First-principles data

Ag2SnSe3 [Imm2, no. 44] was studied in r²SCAN, where its formation energy equals -0.28 eV per atom.
Within HISS, the (11-20) surface of LuBiO3 [R3c] (5.9 Å film) is found to have a calculated band gap of 4.80 eV.
cubic BaFeO3 was studied in r2SCAN-L, where its density of states within about 0.4 eV of the Fermi level equals 0.226 states/eV per atom and its largest spin moment on one atom equals 3.000 μB.
Within r²SCAN, rock-salt lanthanum monotelluride [Fm-3m, no. 225] is found to have a Poisson's ratio (Hill average) of 0.323, a longitudinal speed of sound in a polycrystal of 3.718 km/s, a transverse speed of sound in a polycrystal of 1.903 km/s and an elastic Debye temperature of 195.4 K. Measurements on it find a Debye temperature of 175 K (calorimetric, low-temperature specific heat).
Within LDA, S substituting for Te (8-fold site) in Y7Co2Te2 [Imm2] (1 in 6) (remark: doubtful: it includes the strain energy of another functional's geometry) is found to have a substitution energy of -1.09 eV.
TiCu3Al2 [P6_3/mmc, no. 194] was studied in PET-OMAD-S (machine-learned potential), where its shear modulus (Hill average) equals 50.30 GPa, its Young's modulus (Hill average) equals 133.0 GPa, its elastic constant C11 equals 217.6 GPa, its elastic constant C12 equals 116.1 GPa, its elastic constant C13 equals 65.61 GPa and its elastic constant C33 equals 200.9 GPa.
Within r²SCAN, phosphorus incorporated on the oxygen sublattice in O3-lithium chromium oxide (on 1 of 14 sublattice sites) (remark: not the ground state) is found to have a net spin moment of the cell of 20 μB and a largest spin moment on one atom of 2.871 μB.
A (100)-oriented surface of ordered In0.8Al0.2As0.4Sb0.6 [Imm2, no. 44] (8.9 Å thin film) was studied in LDA (remark: doubtful: it includes the strain energy of another functional's geometry), where its surface energy equals 0.59 J/m².
A neutral lanthanum-on-lutetium antisite (site 1 of 2) in La3LuO6 [R-3, no. 148] (40-atom supercell, referenced to the pure elements) was studied in r²SCAN, where its formation energy equals 0.54 eV.
Within r²SCAN, the (100) surface of Ag4Cu3 [I4mm] (5.6 Å film) (remark: doubtful: the cells may differ in a second way, such as a distortion that only some of them made, so their differences needn't come from the stated change) is found to have a work function of 4.38 eV.
V2Fe3Pt3 [C222] was studied in optB88-vdW (remark: doubtful), where its net magnetic moment equals 0.65 μB per atom.
A (100)-oriented film of HfPd2Au6 (around 12 Å in thickness, indices relative to the ordered structure's axes, outermost Au exchanged for Ag) was studied in HSEsol, where its work function equals 4.30 eV.
Within GGA-PBEsol, Ta2Ru [P4/mmm, no. 123] is found to have a formation energy of -0.25 eV per atom.
Au2Ag7Ga2 [C2/m] was studied in GGA-PBEsol (remark: without LO-TO splitting), where its highest zone-center phonon frequency equals 201 cm⁻¹.
TeS [C2] was studied in r2SCAN+D3(BJ)-ATM+SOC, where its calculated band gap equals 0.84 eV.
A (100)-oriented surface of Zr2Sn [Pnma, no. 62] (5.9 Å thin film) was studied in r2SCAN+SOC, where its work function equals 3.82 eV.
A neutral vacancy on the magnesium sublattice (site 2 of 3) in ordered Mg0.75Cd0.125Zn0.125S [P4/mmm, no. 123] (calculated in a cell of 32 atoms) was studied in HSE (remark: doubtful: the moment doesn't fit the electron count, so bands are partly filled on this k-mesh), where its calculated widest gap near the Fermi level equals 0.970 eV, its calculated gap between filled and empty levels equals 0.000 eV, its net spin moment of the cell equals 1.5 μB and its largest spin moment on one atom equals 0.175 μB.
Within GGA-PBEsol, FePd6Al [P4/mmm] is found to have a density of states within about 0.4 eV of the Fermi level of 0.807 states/eV per atom, a spin polarisation near the Fermi level of -12.19 % and a largest spin moment on one atom of 3.267 μB.
Nitrogen incorporated on the oxygen sublattice (site 1 of 3) in strontium aluminate (SrAl2O4) [Ama2, no. 40] (dopant: N, 12.5%) was studied in AM05, where its calculated gap between filled and empty levels equals 0.248 eV.
Within BEEF-vdW, Hf substituting for Sc in Sc2SnAs [R-3m] (1 in 14) is found to have a density of states within about 0.4 eV of the Fermi level of 0.403 states/eV per atom.
BaSrNCl [R3m, no. 160] was studied in r2SCAN+D4+SOC, where its calculated smallest direct gap equals 1.789 eV.
vanadium monosulfide (VS) [Pnma, no. 62] was studied in SCAN, where its density of states within about 0.4 eV of the Fermi level equals 0.820 states/eV per atom.
Within HSE06+D3, an atomically thin sheet of ordered HfS0.5Se1.5 [P2/m, no. 10] (2L) is found to have an electron affinity of 4.94 eV.
HfRh2Zn [P4/mmm, no. 123] was studied in BEEF-vdW, where its density of states within about 0.4 eV of the Fermi level equals 0.191 states/eV per atom.
Within LDA, a neutral vacancy on the cadmium sublattice (site 2 of 8) in ordered CdS0.5Se0.5 [R3m, no. 160] (48-atom supercell, referenced to the pure elements) (remark: doubtful: it includes the strain energy of another functional's geometry) is found to have a formation energy of 3.86 eV.
Within MS-B86bl, the (11-20) surface of Hf2ZnC [R-3m] (9.7 Å film) (remark: doubtful: it includes the strain energy of another functional's geometry) is found to have a surface energy of 2.29 J/m².
Silver incorporated on the copper sublattice in AuCu2Zn [Pmmm, no. 47] (on 1 of 16 sublattice sites) was studied in HSE, where its density of states within about 0.4 eV of the Fermi level equals 0.232 states/eV per atom.
Within HSE, KTlS3 [Cc, no. 9] is found to have a lattice constant a of 7.263 Å, a lattice constant b of 10.37 Å and a lattice constant c of 7.409 Å.
NbV2C [Cmcm, no. 63] was studied in PET-OMAD-S (machine-learned potential), where its formation energy equals -0.43 eV per atom.
Ca6Sc2Cu5Au3 [I4mm, no. 107] was studied in SevenNet-0 (machine-learned potential), where its transverse speed of sound in a polycrystal equals 1.779 km/s and its elastic Debye temperature equals 213.2 K.
Within PET-OMat-S (machine-learned potential), YFeAl4 [Pmma, no. 51] is found to have a bulk modulus of 93 GPa.
Within MACE-MPA-0 (machine-learned potential), Sn3TeSe3 [P2_1/m, no. 11] is found to have a lowest optical phonon at the zone centre (negative if imaginary) of 27.75 cm⁻¹.